According to PW91, PdPtGe (Amm2, orthorhombic) has a calculated band gap of 0.00 eV.
According to r2SCAN+rVV10, Cu2WS2Se2 (Fmm2) (-0.8% uniaxial strain along [010]) has a calculated band gap of 1.33 eV.
According to DFT-PBE, Ge2Sb2Te5 (Cm, monoclinic) (+3% uniaxial strain parallel to [001]) (remark: doubtful: the k-points may have missed a band edge, or a crossing of bands) has a calculated band gap of 0.15 eV. In the lab, Ge2Sb2Te5 (hexagonal) shows an optical gap of 0.5 eV (degenerate p-type, Burstein-Moss shifted).
According to DFT (LDA), HfZrTiN3 (P3m1, trigonal) (-0.8% (0001) biaxial strain) has a calculated band gap of 0.00 eV.
According to DFT (LDA), GeSi2N4 (P21/m, monoclinic) (under biaxial strain of +1.6% in the (001) plane, other dimensions fixed) has a calculated band gap of 3.19 eV.
According to DFT-PBE, Bi3Sb (R3m) has a calculated band gap of 0.00 eV.
At the r2SCAN+D4 level, BaBiS2F (P4/nmm, tetragonal) (remark: doubtful: the k-points may have missed a band edge, or a crossing of bands) shows a calculated band gap of 1.10 eV.
According to DFT (LDA), cubic BaTiO3 (Pm-3m, cubic) (-2% (111) biaxial strain) has a calculated band gap of 1.60 eV. Experimentally, unstrained BaTiO3 (Pm-3m) has a band gap of 3.41 eV (thermal gap from high-temperature equilibrium conductivity (above 600 C), conductivity minimum vs PO2).
At the PBE0@PBE level, GaAl2P3 (I-4m2, tetragonal) (under biaxial strain of +2% in the (100) plane, other dimensions fixed) shows a calculated band gap of 2.87 eV.
At the DFT-HSE06 level, ScPb2BiO6 (Amm2, orthorhombic) shows a calculated band gap of 0.64 eV.
According to HSE06@PBE, InGa3Al2N6 (Cm) (+1% biaxial strain in the (001) plane) has a calculated band gap of 2.80 eV.
At the revTPSS level, W2Co2CS (Pmn21) (+3% uniaxial strain along [010]) shows a calculated band gap of 0.00 eV.
According to DFT (LDA), ordered W0.75Mo0.25S2 (P-6m2, hexagonal) (+3.6% [0001]/[11-20] shear strain) has a calculated band gap of 0.79 eV. Experiment gives W0.75Mo0.25S2 (alloy, P63/mmc) a band gap of 2.27 eV (1 layer, 300 K, scanning tunnelling spectroscopy).
According to DFT-HSE06, ScBAl2N4 (Pm, monoclinic) has a calculated band gap of 3.52 eV.
At the PBEsol0 level, SrHfCu10 (P6/mmm, hexagonal) shows a calculated band gap of 0.00 eV.
According to r2SCAN+D4, demicheleite-(Br) (BiSBr) (-4.5% (100) biaxial strain) has a calculated band gap of 2.08 eV. In experiments on unstrained BiSBr (Pnma), the band gap is 1.95 eV (experimental value quoted from Springer Materials).
According to SCAN, Si6Ge5Sn (P3m1, trigonal) has a calculated band gap of 0.00 eV.
According to DFT-HSE06, 2H-YCuO2 (P63/mmc) (at 6 GPa) has a calculated band gap of 4.07 eV. Experimentally, YCuO2 (phase not stated) at ambient pressure has an optical gap of 3.5 eV.
According to SCAN, rhombohedral LiNbO3 (R3c, rhombohedral) (-0.75% (0001) biaxial strain) has a calculated band gap of 3.87 eV. Experiment gives unstrained LiNbO3 (R3c) an optical gap of 3.91 eV (UV absorption edge at an absorption coefficient of 20 cm-1).
At the DFT-HSE06 level, wurtzite AlAs (P63mc) (on the lattice of GaAs) shows a calculated band gap of 2.43 eV. Experiment gives unstrained AlAs (F-43m) a band gap of 2.16 eV (298 K).
According to DFT-r2SCAN, TlVC2 (R3m, rhombohedral) has a calculated band gap of 0.41 eV.
At the PBE+rVV10L level, ordered ReS0.5Se1.5 (P3m1, trigonal) shows a calculated band gap of 0.00 eV.
At the HSE06@PBE level, 8H-SiC (P63mc) (+0.75% biaxial strain in the (0001) plane) shows a calculated band gap of 2.69 eV. When unstrained SiC (8-layer polytype, P63mc) is measured, the band gap is 2.8 eV (optical).
According to DFT (LDA), VNbSiN (R3m, rhombohedral) (at 6 gigapascals) has a calculated band gap of 0.00 eV.
According to SCAN, Te2SeO9 (P-3m1) (at 8 GPa) has a calculated band gap of 0.00 eV.
At the PW91 level, alpha-quartz GeO2 (uniaxial [11-20] strain of +1.5%, laterally clamped) shows a calculated band gap of 3.10 eV. Experiment gives unstrained GeO2 (hexagonal, quartz type, P3121) a band gap of 6.6 eV.
At the GW (G₀W₀@PBE) level, ZB InP shows a calculated band gap of 1.09 eV. Experimentally, it has a band gap of 1.35 eV (cubic (-43m)).
According to GW (G₀W₀@PBE), LiOH (P4/nmm, tetragonal) (-0.8% uniaxial strain parallel to [110]) has a calculated band gap of 7.47 eV.
According to DFT-r2SCAN, LaYAl2O6 (I-42m, tetragonal) (uniaxial [001] strain of -4.5%, laterally clamped) has a calculated band gap of 4.41 eV.
At the HSEsol level, SnTi3O8 (P3m1, trigonal) shows a calculated band gap of 4.95 eV.
At the rSCAN level, orthorhombic CrVO4 (Cmcm, orthorhombic) shows a calculated band gap of 1.35 eV. As measured, it has an optical gap of 2.62 eV (from a Tauc plot for direct transitions, at room temperature, by optical absorption, on a pressed polycrystalline pellet).
At the HSE06@PBE level, Fe2P-type BaCl2 shows a calculated band gap of 5.83 eV.